Simulation summary

Compound	Symmetry	System	Method	Remark	Result	experiment
NiSb2	Pnnm	Bi substituting for Sb, 1 in 16	MS2	doubtful: it includes the strain energy of another functional's geometry	substitution energy E_sub 0.40 eV	-
GaAlO3	R-3	-	HSE06@PBE	-	calculated minimum direct band gap 5.957 eV	GaAlO3 (alloy, R-3c): band gap 6.45 eV (film, XPS energy-loss onset)
Ge3Si3N8	R3, rhombohedral	neutral vacancy on the Ge sublattice (V(Ge)), supercell size: 28 atoms, reference: pure elements	DFT-r2SCAN	doubtful: it includes the strain energy of another functional's geometry	formation enthalpy 8.14 eV	-
Pb6SSe3Te2	Pm, monoclinic	neutral Se-on-Pb antisite defect (Se(Pb)) (site 2 of 6), supercell size: 24 atoms, reference: pure elements	DFT-PBEsol	-	formation enthalpy 1.87 eV	-
layered NbLiO2	-	neutral Li-on-Nb antisite defect (Li(Nb)), supercell size: 32 atoms, reference: pure elements	MACE-MPA-0 (machine-learned potential)	-	formation enthalpy 0.25 eV	-
NbTa2TiC4	R3m, rhombohedral	-	DFT-PBE	-	formation energy per atom -0.73 eV atom⁻¹	-
BaPtP	P213	-	DFT-r2SCAN	-	density of states N(E) averaged over approximately EF ± 0.4 eV 0.377 states/eV per atom	-
Cd2SSe	P3m1, trigonal	neutral vacancy on the S sublattice (V(S)), 36-site supercell	HSE06@PBE	-	calculated largest gap near EF 2.179 eV; calculated E_LUMO − E_HOMO 2.179 eV	-
TiZr2HfO8	I-4, tetragonal	neutral native Hf interstitial (Hf(i)), 24-site supercell	DFT-r2SCAN	-	maximum atomic displacement in the host lattice 0.292 angstrom	-
SrHBr(100) slab	P4/nmm, tetragonal	12.5 Å thin film	DFT-r2SCAN	-	E_vac − E_CBM 1.12 eV	-
TiHfN	Pmn21, orthorhombic	-	PET-OMAD-S (machine-learned potential)	-	V/N 13.5 Å^3/atom	-
Hg2Zn3S4Se	Imm2	-	DFT (LDA)	-	lowest zone-centre optic mode frequency (negative when imaginary) 25.37 cm-1	-